First-principles data

* Ag₂PdLi₂ (R-3m, rhombohedral): r2SCAN electron-phonon resistivity at 300 K 3.6 μΩ·cm
* NdAgTe₂ (Pnma, orthorhombic), temperature: 300: Boltzmann equation in PET-OMat, on a structure that the potential relaxed and DFT didn't phonon ⟨Γ/ω⟩ at room temperature (MLIP, BTE) 14.5 %
* Pt₂GeSiTe₂ (P2₁, monoclinic): r2SCAN formation energy from the elements -0.49 eV/atom
* ScSiTe3 (R-3): r2SCAN+D4 formation energy from the elements -0.81 eV/atom
* 1T-NbSe₂: r2SCAN+rVV10 magnetic moment per atom 0.00 μ_B/atom
* IrThSi (P6₃/mmc, hexagonal): isotropic Eliashberg theory in r2SCAN r2SCAN-based critical temperature within the isotropic Migdal–Eliashberg formalism 13.2 K [experimental value: IrThSi (tetragonal, I41md): superconducting temperature 6.5 K]
* C4H3ON (P-1): HSE06 computed bandgap 3.04 eV
* Ga₃Nb₂Hf₃H (P6₃/mcm, hexagonal): a learned potential, quasi-harmonic to first order, on a structure that the potential relaxed and DFT didn't average linear thermal expansion coefficient at room temperature (machine-learning potential) 10.2 ppm/°C, average coefficient of linear thermal expansion between 300 and 1000 K from a machine-learned interatomic potential 11.2 ppm/°C, Grüneisen γ (300 K, ML potential) 1.95, thermal pressure coefficient at room temperature from a machine-learning potential 4.49 MPa/K, lattice thermal expansion coefficient (1/a)(da/dT) at room temperature with an ML potential 9.7 ppm/°C, linear thermal expansion coefficient along the b axis at room temperature from a machine-learned potential 9.7 ppm/°C
* AcCl3 (P63/m): r2SCANh computed bandgap 6.35 eV
* RhCoY₂B₄ (Pmc2₁, orthorhombic): r2SCAN formation energy from the elements -0.63 eV/atom
* NbCaAsSe (P6₃mc, hexagonal): HSE06 computed smallest valence-to-conduction band separation at the same k-point 1.22 eV, density ρ 5.67 g/cm^3, energy relative to competing phases 376 meV/atom
* CuCaP (P6₃/mmc, hexagonal): HSE06 computed bandgap 0.42 eV [experimental value: CuCaP (hexagonal, planar Cu-P sheets, P63/mmc): optical gap 2.5 eV (film, optical transmission and reflection)]
* ordered Na₀.₅Li₁.₅S (Pmn2₁, orthorhombic): the Bethe-Salpeter equation (on r2SCAN's bands) BSE-calculated electron–hole binding energy of the lowest-lying spin-singlet exciton 0.362 eV, first bright exciton energy above S1 0.000 meV, offset above S1 of the lowest singlet exciton that is not optically dark 0.000 meV
* MoTi₃Y₂O₁₂ (P2₁, monoclinic): r2SCAN formation energy from the elements -3.28 eV/atom
* ZrSiTe (P4/nmm, tetragonal): PBEsol λ⟨ω²⟩ 63 meV², electron-phonon-coupling-weighted log-average phonon energy 18.9 meV
* K₂Ge₂O₃ (R-3m, rhombohedral): HSE06 computed bandgap 2.03 eV
* LiSnF3 (P4mm): r2SCAN magnetic moment per atom 0.00 μ_B/atom
* CaSiO₃ (Cmcm, orthorhombic): r2SCAN static dielectric constant ε0 8.7 [experimental value: CaSiO3 (pseudo-wollastonite (α)): static permittivity 6.82 (ceramic, microwave frequency)]
* CdCs₄C₁₆ (P-3m1, trigonal): PBEsol average volume per atom 22.0 Å^3/atom
* LuAu4 (I4/m): r2SCAN formation energy from the elements -0.62 eV/atom
* Al₃AuLa (I4mm, tetragonal): phonons alone in PBEsol, at 300 K electron MFP at room temperature 16.6 nm
* Ta4PTe4 (P4/mcc): r2SCAN+rVV10 average volume per atom 29.2 Å^3/atom
* IrCd2Zn3 (R-3m): r2SCAN magnetic moment per atom 0.00 μ_B/atom
* ZrSi (Fm-3m, cubic): PBEsol mean linear thermal expansion coefficient at room temperature (full QHA, PBEsol) 7.0 ppm/°C, magnitude ratio of negative to positive mode contributions to the CTE at room temperature (PBEsol) 0.0 % [experimental value: ZrSi (phase not stated): linear thermal expansion coefficient 8.3 10⁻⁶/K]